Calculated properties

| Formula | Symmetry | System | experiment | Theory | Remark | Result |
|---|---|---|---|---|---|---|
| gas-phase reaction HfI4 + Si(OOH)(OSiH3)3 → Hf(OOSi(OSiH3)3)I3 + HI | - | second reactant: a molecular model of a hydroperoxide; surface modeled: silica | - | PW6B95-D3(BJ)//ωB97X-D3(BJ) | not checked against measurements; another of the model's groups binds in the highest saddle, which may lie too low | H(TS) − H(separated reactants) at 298 K on the singlet (S = 0) surface -33.1 kJ mol⁻¹ |
| gas-phase ion-pair formation e⁻ + PH2(NEtMe) → PH(NEtMe)⁺ + H⁻ + e⁻ | - | - | - | ωB97M-V//ωB97X-D3(BJ) | not checked against measurements | thermodynamic energy threshold E_thr at 0 K 8.90 eV |
| Al(CF3)⁻ + H dissociation channel of electron attachment to an isolated AlH(CF3) molecule | - | - | - | PBE0-D3(BJ)//ωB97X-D3(BJ) | not checked against measurements | thermodynamic energy threshold E_thr at 0 K 1.15 eV |
| the reaction Ta(CH3)2* → Ta(CH2)(CH3)* + H* on Si-terminated TaSi2(10-12) | - | - | - | rev-vdW-DF2 | the barrier may be too low, as DFT didn't follow the whole path | breaking C-H bond distance at the TS 1.77 Å; imaginary frequency of the transition state (magnitude, rigid slab) 740 1/cm; q_ads(TS), net Bader charge 0.02 e; zero-point vibrational energy correction to the forward reaction barrier -0.14 eV |
| a-InGaZnO4 obtained at a quenching rate of 270 K ps⁻¹ | - | Ga atom (bonded to 4 O at 1.84 to 1.91 Å), melt-quench model no. 5, without defects | - | LAK on r2SCAN geometries | such values missed their lab check; a learned potential made the glass | C_Q(⁷¹Ga) 18.1 MHz |
| Hf(OEt)4 adsorbed on dried amorphous SiO2, with strained, exposed Si and 1.4 free OH per nm² | - | associative (non-dissociative) adsorption at 0.34 nm⁻² | - | ωB97M-V//r2SCAN+rVV10 | the same calculation in r2SCAN+rVV10 missed its lab check; one small patch, and a learned potential made the glass; counts from the monomer, though the vapour can be largely dimers; the surface is metastable, as it has a lower form; at best metastable, as a reacted form is lower in r2SCAN+rVV10 | adsorption energy (negative if bound) -3.42 eV |
| NiAl | Pm-3m | step along [011] on the Al-ended (100) surface, unreconstructed, one layer high, from the vicinal (2 -1 1) surface with terraces 4.0 Å wide, second lowest-energy edge termination in PBEsol at midway chemical potentials, whose least coordinated atom is Ni with 8 neighbours, with 1 fewer Al atom per period than the crystal and its terraces would have | - | LDA on rescaled PBEsol geometries | the same calculation in r2SCAN+rVV10 missed its lab check | formation energy per step period at the center of the chemical potential range bounded by the pure elements 576 meV; step line energy at the midpoint of the chemical potential range bounded by the pure elements 143.5 meV/Å; step formation energy per period in the Ni-rich limit (μ_Ni of pure Ni) -134 meV; step formation energy per period in the Al-rich limit (μ_Al of pure Al) 1286 meV |
| diffusion of the Ge interstitial or interstitialcy along the Σ7 (321)[-111] symmetric tilt grain boundary in diamond-cubic Si | - | charge 0 | - | DD-PBE0 | not checked against measurements | migration energy barrier in the [-111] direction 1.82 eV; migration energy barrier in the [1-45] direction 1.82 eV; minimum migration barrier over directions, relative to the bulk value 1.27 eV; migration barrier in the easiest direction minus the bulk's, plus the segregation energy -1.20 eV |
| gas-phase reaction LaCp2(iBu) → LaCp2 + iBu | - | - | - | PBE0-D3(BJ) | - | La-C bond length to the leaving ligand in the reactant 2.485 Å; total Wiberg-Mayer bond order to the leaving ligand 0.78; relaxed bond force constant k_relaxed for the bond that dissociates 120 N/m; Q_Bader(L), L = leaving ligand, reactant geometry -0.58 e; D_e (frozen fragment geometries) 293 kJ mol⁻¹ |
| gas-phase dissociation AlMe2(NH2) → AlMe2 + NH2 | - | - | - | PBE0-D3(BJ)//ωB97X-D3(BJ) | not checked against measurements | ΔE_diss(0 K) 4.48 eV |
| near-interfacial O_i defect in an a-HfO2/a-In3GaZn2O8 stack | - | 0.4 Å into the amorphous In3GaZn2O8 from interface 1, bonded to 1 Hf + 1 O + 2 Zn at charge 0, bonded to 2 In + 2 Zn at charge -2 | - | HSE06 | one site in one model; shallow levels aren't counted | preferred charge state for a Fermi level at the valence band top of amorphous In3GaZn2O8 0.00 e; q at E_F = E_CBM of amorphous In3GaZn2O8 -2 e |
| L12 MgAg3 | - | - | a = 4.109 Å (diffraction) | RPBE | - | lattice parameter a 4.2201 Å |
| AlF on the Al/Co-terminated (110) surface of CoAl | - | - | - | rev-vdW-DF2 | this method missed its lab check | adsorption energy E_ads (negative = bound) -2.83 eV; formation energy relative to Al(s), HF(g) and H2(g) -2.78 eV |
| MgO | Fm-3m | interstitial Cr | - | HSE06 | a lower state may be missing; the guest may have taken a host atom's site; this method missed its lab check | q_max (stable charge states) 3 e |
| gaseous CrO2Br2 | - | name: dibromodioxochromium | - | PBE0-D3(BJ)//ωB97X-D3(BJ) | not checked against measurements; the double hybrid and the other functionals disagree | vertical ionisation energy (VIE) 10.82 eV; adiabatic ionisation potential (AIP) for forming the rearranged cation 10.67 eV; vertical first electron affinity 3.53 eV; EA (adiabatic) 3.99 eV; vertical electron detachment energy of the anion 4.33 eV |
| adsorbate-free W(100) | - | one impact of a neutral 15 eV He atom, normally incident, aimed 1.36 Å from a top-layer W atom and 1.23 Å from one 1.5 Å deep, substrate temperature 0 K, depths relative to the highest substrate atom, negative above it | - | r2SCAN molecular dynamics | one trajectory, not a mean | nearest-neighbor distance d_NN of the projectile at 0.5 fs 3.50 Å; nearest-neighbor distance d_NN of the projectile at 2.9 fs 2.91 Å; nearest-neighbor distance d_NN of the projectile at 5.3 fs 2.35 Å; nearest-neighbor distance d_NN of the projectile at 7.8 fs 1.86 Å; nearest-neighbor distance d_NN of the projectile at 10.4 fs 1.51 Å; nearest-neighbor distance d_NN of the projectile at 13.3 fs 1.53 Å |
| the aqueous equilibrium [WOCl(OH)2(H2O)2] + Cl⁻ + H⁺ ⇌ [WOCl2(OH)(H2O)2] + H2O | - | - | - | r2SCAN-D4/SMD//B3LYP-D4 with no outer waters and a literature proton hydration energy | not checked against measurements, and ωB97M-V/SMD's mean absolute error on binding constants is 8.1 log units | log K at 25 °C 6.6 |
| the aqueous cleavage of the Si-O bond of SiF3-OSi(NH2)3 (a cluster model of silicon oxynitride) by HF | - | 3 further explicit waters, etchant at 1 mol/L, associative path | - | r2SCAN-D4/SMD//B3LYP-D4 | this method missed its lab check; the change with temperature is unreliable | log10 of the per-bond transition state theory rate in s⁻¹ at 80 °C in 1 M etchant 7.9 |
| Si28B24N54C8H10 model of amorphous SiBCN with 8 at.% hydrogen | - | reaction Si-C + NH3 → Si-NH2 + H-C of one molecule with one Si-C bond, typical-bond average, N = 3 | - | r2SCAN on r2SCAN+rVV10 geometries | the same calculation in r2SCAN+rVV10 missed its lab check on reaction energies; the glass is a bond-switching model; this glass's gap and easiest reactions may be those of defects; many such bonds gave no path; at some sites the attacked bond doesn't fully break | energy of the product minus that of the free molecule plus the empty glass 3.39 eV |
| aqueous cleavage of the Ti-N bond of Ti(NH2)3-NHTi(NH2)3 (a cluster model of a nitrogen-rich nitride of Ti) by HCl | - | direct reaction with 1 M pre-associated etchant without forming an adduct, 3 extra explicit solvent waters | - | LC-ωPBE-D3(BJ)/SMD//B3LYP-D4 | this method missed its lab check; the change with temperature is unreliable; the metal has fewer neighbors than in many solids, so may react far more easily than its film; the metal may hold too few waters; ωB97M-V's barriers on metals are below measured ones; forms with a further bridge, which can be much lower, were left out | common logarithm of the transition-state theory (TST) rate per bond per second with 1 molar pre-associated etchant at 80 °C 4.4 |
| the gas-phase dissociation ScCl2Br → ScCl2 + Br | - | - | - | PBE0-D3(BJ)//ωB97X-D3(BJ) | not checked against measurements | ΔE_diss(0 K) 4.55 eV |
| OH⁻ + RuCl fragmentation channel of gas-phase RuCl(OH)⁻ | - | - | - | ωB97M-V//ωB97X-D3(BJ) | not checked against measurements | 0 K dissociation energy 4.04 eV |
| initially uncovered monoclinic-phase ZrO2 (-111) facet following adsorption of 0.8 HF per square nanometre | - | 1.33 nm² surface cell | - | r2SCAN+rVV10 | from a provisional projection | initial mean ICOHP of intact O–Zr backbonds, surface O later bonded to 1 added H -6.47 eV; post-modification mean ICOHP of surviving back bonds to Zr at surface O bonded to 1 added H -3.70 eV |
| elementary step CH2C(C)CH* + O* → CH2C(C)C* + OH* on Ru(0001) | - | - | - | optB88-vdW//rev-vdW-DF2 | the same calculation in rev-vdW-DF2 missed its lab check | activation barrier with respect to the separately adsorbed reactants 1.96 eV |
| pair of neutral Li and Au atoms in vacuum | - | stationary Au atom bombarded by Li at the stated lab energy, classical treatment, repulsive wall only, lowest state found | - | scalar-relativistic r2SCAN | not checked against measurements | nuclear stopping cross section at 104 eV 15.0 eV Å²; nuclear stopping cross section at 311 eV 24.4 eV Å²; nuclear stopping cross section at 1035 eV 36.9 eV Å²; nuclear stopping cross section at 3106 eV 47.0 eV Å² |
| bare Pt(111) | - | reaction Ru(C6H6)(chd) → C12H13Ru* + H* (by C-H scission; Ru(C6H6)(chd) = (benzene)(1,3-cyclohexadiene)ruthenium), 1.07 nm² cell | - | rev-vdW-DF2//r2SCAN+rVV10 | not checked against measurements; its electronic state is in doubt | energy change from isolated reactants to adsorbed products, surface annealed -2.61 eV |
| gas-phase dissociative electron attachment e⁻ + W(NtBu)2(NMe2)2 → W(NtBu)(NMe2)2⁻ + NtBu | - | - | - | B2GP-PLYP-D3(BJ)//ωB97X-D3(BJ) | not checked against measurements | thermodynamic energy threshold E_thr at 0 K 5.61 eV |
| tetragonal TiAl | P4/mmm, #123 | shear displacement of 1/2[1-10] across the (111) slip plane, compressed by 3% perpendicular to the plane, with the work term for that constant stress included | - | PBEsol on r2SCAN geometries | not checked against measurements | γ_usf with in-plane atomic positions held fixed and relaxation along the plane normal 1131 mJ/m² |
| the aqueous equilibrium [MoCl(H2O)5]²⁺ ⇌ [MoCl(OH)(H2O)4]⁺ + H⁺ | - | - | - | r2SCAN-D4/SMD//B3LYP-D4 with 12 explicit outer waters | the same calculation in ωB97M-V/SMD missed its lab check; the method's mean absolute error on like measurements is 2.6 log units | negative base-10 logarithm of the acid dissociation constant at 25 °C 2.6 |
| gaseous SeH(OMe)⁻ | - | doublet, anion of: hydrido(methoxo)selenium | - | ωB97X-D3(BJ) | - | vibrational zero-point energy 1.247 eV; lowest harmonic vibrational frequency 71 1/cm; harmonic wavenumber of the highest-frequency mode 2900 1/cm |
| amorphous Al2O3 with 7.2 F atoms/nm² | - | surface O atom (bonded to Al, and to Ta of the adsorbate; 0.5 Å above the adsorbate-free surface's top heavy atom) beside intact adsorbed TaCl5, adsorbed at a surface density of 0.90 × 10¹⁴ per cm² | - | r2SCAN on r2SCAN+rVV10 geometries | one small patch, and a learned potential made the glass; the surface is metastable, as it has a lower form; a bond of the surface opens | ground-state QTAIM charge of O -1.28 e; Bader charge on O in the core-hole state, including the charge of the hole -0.78 e |
| Mo | Im-3m | free-standing 0.67 nm thick (110) film, 3 atomic layers, with 7.1 N atoms/nm² adsorbed in an ordered layer on the top face | - | PBEsol on rescaled r2SCAN geometries | this method missed its lab check on elements' work functions | average work function of the top and bottom surfaces 5.11 eV |